First-principles data

Compound & Space group & Method & Result & observed \\
\hline
RuO2 & P42/mnm & DFT (PBEsol) & electrical resistivity at 300 K 41 μΩ cm & resistivity = 35 μΩ cm (rutile, 300 K) \\
AlInLi2F6 & P6_3 & r2SCAN meta-GGA & volume 15 Å³/atom & - \\
RhLi2F6 & P4_2/mnm & r2SCAN meta-GGA & volume 11 Å³/atom & volume = 10.83 Å³/atom (diffraction) \\
TiNi2O4 & Cmmm & r²SCAN+U & magnetic moment 0.0 μB/atom & - \\